Computed values

| Formula | Symmetry | Case | Theory | Remark | Result | measured |
|---|---|---|---|---|---|---|
| InAlTe3 | P63/mmc | at 4 GPa | DFT-PBE | - | change in volume -7.645 % | - |
| monoclinic ordered Hf0.5Zr0.5N | C2/m, #12 | - | PET-OMat-S (machine-learned potential) | - | energy of formation -1.77 eV per atom | - |
| rhombohedral MgGeO3 | R32, #155 | - | rigid-ion Morse (force field) | - | elastic constant C44 87.76 GPa; Poisson's ratio (Hill average) 0.289; longitudinal speed of sound in a polycrystal 8.141 km/s; transverse speed of sound in a polycrystal 4.432 km/s; elastic Debye temperature 688.0 K | MgGeO3 (ilmenite structure, R-3): longitudinal speed of sound 7.97 km/s (polycrystal), transverse speed of sound 4.21 km/s (polycrystal) |
| cubic PdPtSi | P-43m, #215 | - | DFT (r2SCAN) | doubtful: it includes the strain energy of another functional's geometry | energy relative to the F-43m order 12.79 meV/atom | - |
| monoclinic ZnMg6O7 | C2/m, #12 | +1% biaxial strain in the (100) plane | DFT-PBEsol | - | lattice constant a 9.850 Å; lattice constant b 3.015 Å; lattice constant c 9.037 Å; density 4.021 g/cm³; mean distance to the nearest neighbour 2.113 Å; shortest distance from Zn to its first shell of neighbours 2.142 Å | - |
| 3R-MoS2 | R3m | +0.75% biaxial strain in the (0001) plane | GFN1-xTB (tight binding) | doubtful: it relaxed to a cell whose proportions differ from the given one's by over 8%; without LO-TO splitting | top optical phonon 398 cm⁻¹ | unstrained MoS2 (P63/mmc): highest zone-centre phonon 470 cm⁻¹ (300 K, infrared reflectivity) |
| hexagonal La2O3 | P-3m1, #164 | -0.8% biaxial strain in the (0001) plane | DFT-PBEsol | - | energy relative to the unstrained cell 1.615 meV/atom; mean in-plane stress, positive in tension -1.950 GPa | - |
| ScZnGe | P-62m | - | vdW-DF-C09 | - | calculated band gap 0.00 eV | - |
| Co3InSnS2 | R-3m | - | LDA+U | doubtful: the gap is so narrow that the bands may be crossed or inverted | calculated smallest direct gap 0.146 eV | - |
| rhombohedral AlBi2ScO6 | R3, #146 | - | DFT-PBE | - | volume 12.8 Å³ per atom | - |
| α-La2S3 | - | - | DFT-PBE | - | calculated band gap 0.89 eV | La2S3 (phase not stated): band gap 2.8 eV |
| hcp In | P63/mmc, #194 | - | SCAN | - | volume 26.0 Å³ per atom | In (I4/mmm): volume 26.02 Å³/atom (diffraction) |
| Mo2S3Se | P3m1 | -0.5% uniaxial strain along [1-100] | PBE+D3(BJ) | - | calculated band gap 0.70 eV | Mo2S3Se (alloy, P63/mmc): optical gap 1.79 eV (1 layer, photoluminescence) |
| NaBiS2 | I41/amd | +2% biaxial strain in the (001) plane | rVV10 | - | calculated band gap 0.85 eV | NaBiS2 (alloy, Fm-3m): band gap 1.4 eV (nanostructure, optical absorption) |
| 2H delafossite AlAuO2 | - | -0.5% biaxial strain in the (0001) plane | SevenNet-0 (machine-learned potential) | - | volume 11.4 Å³ per atom | - |
| SrZn2Ge2 | I4/mmm | - | DFT-PBEsol | - | volume 19.9 Å³ per atom | - |
| tetragonal ordered In0.5Al0.5Sb | P-4m2, #115 | -2.25% biaxial strain in the (001) plane | RPBE+D3 | - | energy relative to the unstrained cell 7.196 meV/atom; mean in-plane stress, positive in tension -1.604 GPa | - |
| orthorhombic CrNb3O8 | Immm, #71 | - | DFT-PBE | - | density 5.525 g/cm³; mean distance to the nearest neighbour 2.006 Å; lattice constant a 5.962 Å; lattice constant b 6.750 Å; lattice constant c 6.852 Å; mean distance from the Nb site to its 6 nearest neighbours 2.039 Å | - |
| tetragonal Co2Fe2N | P4/mmm, #123 | - | DFT-PBE | - | lattice constant a 3.778 Å; lattice constant c 3.694 Å; density 7.671 g/cm³; mean distance to the nearest neighbour 2.023 Å; shortest distance from N to its first shell of neighbours 1.847 Å; longest distance from N to its first shell of neighbours 1.889 Å | - |
| TiVSi4 | Amm2 | +2.4% biaxial strain in the (010) plane, other dimensions held | DFT-PBE | - | density of states within about 0.2 eV of the Fermi level 0.528 states/eV per atom | - |
| orthorhombic Mg3HgAg2Y3 | Amm2, #38 | - | PET-OMAD-S (machine-learned potential) | - | volume 22.8 Å³ per atom | - |
| trigonal ordered In0.25Ga0.75Se | P3m1, #156 | -0.5% biaxial strain in the (0001) plane | PBE+D3(BJ) | - | lattice constant a 3.814 Å; lattice constant c 16.11 Å; density 5.236 g/cm³; mean distance to the nearest neighbour 2.510 Å; shortest distance from Ga to its first shell of neighbours 2.445 Å; longest distance from Ga to its first shell of neighbours 2.618 Å | - |
| tetragonal ZrCo2Si2 | I4/mmm, #139 | - | DFT-PBEsol | without LO-TO splitting | top optical phonon 514 cm⁻¹ | - |
| tetragonal Ni2SrAs2 | I4/mmm, #139 | - | DFT-PBEsol | - | resistivity times mean free path, ρλ (along c) 11.16 10⁻¹⁶ Ω m² | - |
| monoclinic SnPb3O4 | Pm, #6 | -2% biaxial strain in the (001) plane | DFT (LDA) | - | calculated smallest direct gap 1.442 eV | - |
| orthorhombic Sn2Cu3Ag3 | Pmm2, #25 | - | SevenNet-l3i5 (machine-learned potential) | - | shear modulus (Hill average) 16.13 GPa; Young's modulus (Hill average) 45.67 GPa | - |
| Mo3GeSi5 | Cm | - | TPSS | - | density of states within about 0.2 eV of the Fermi level 0.090 states/eV per atom | - |
| trigonal Si3Ge2Sn | P3m1, #156 | +1% uniaxial strain along [0001], other dimensions held | GFN1-xTB (tight binding) | - | energy relative to the unstrained cell 1.036 meV/atom; uniaxial stress, positive in tension 1.369 GPa | - |
| orthorhombic Pb3SnGe4 | Pmm2, #25 | - | DFT (LDA) | doubtful: it includes the strain energy of another functional's geometry | energy of formation 0.23 eV per atom | - |
| orthorhombic Sn2GeSiO8 | Imm2, #44 | -3.6% biaxial strain in the (001) plane | HSE06@PBE | - | calculated band gap 3.45 eV | - |
| orthorhombic Te6O11Br2 | Cmcm, #63 | +1.5% shear strain between [001] and [010] | MS2 | - | calculated band gap 2.80 eV | - |
| orthorhombic NbTiHf2N4 | Cmmm, #65 | +1% biaxial strain in the (001) plane | DFT (LDA) | - | density of states within about 0.2 eV of the Fermi level 0.404 states/eV per atom | - |